Crystal & Space group & Case & Theory & Calculated smallest direct gap [eV] & experimental value \\
\hline
Li2TaNbO6 & Fm-3m, No. 225 & P = 2.5 GPa & HSE06@PBE & 3.859 & - \\
In2Ga3PAs4 & R3m, No. 160 & P = 2 GPa & revTPSS & 0.302 & - \\
strontium selenide & Fm-3m, No. 225 & same cell size and shape as SrTe & HSE06@PBE & 3.098 & unstrained SrSe (NaCl structure, Fm-3m): smallest direct gap 4.47 eV (2 K, at X) \\
InAlO3 & R3c, No. 161 & biaxially strained by -2% in the (0001) plane & DFT-PBE & 2.440 & - \\
cadmium gallate & Cc, No. 9 & same cell size and shape as PbGa2O4 & DFT-PBEsol & 1.258 & unstrained CdGa2O4 (Fd-3m): band gap 3.5 eV (powder, diffuse reflectance) \\
CaBaZr2O6 & P4/mmm, No. 123 & same cell size and shape as CaPbZr2O6 & DFT-PBE & 3.560 & - \\
In2AlPAs2 & Imm2, No. 44 & [010], [001] shear strain component = +4.5% & GW (G0W0@PBE) & 1.142 & - \\
ordered Sn0.5Si0.5O2 & I41md, No. 109 & same cell size and shape as GeSiO4 & DFT (LDA) & 4.273 & - \\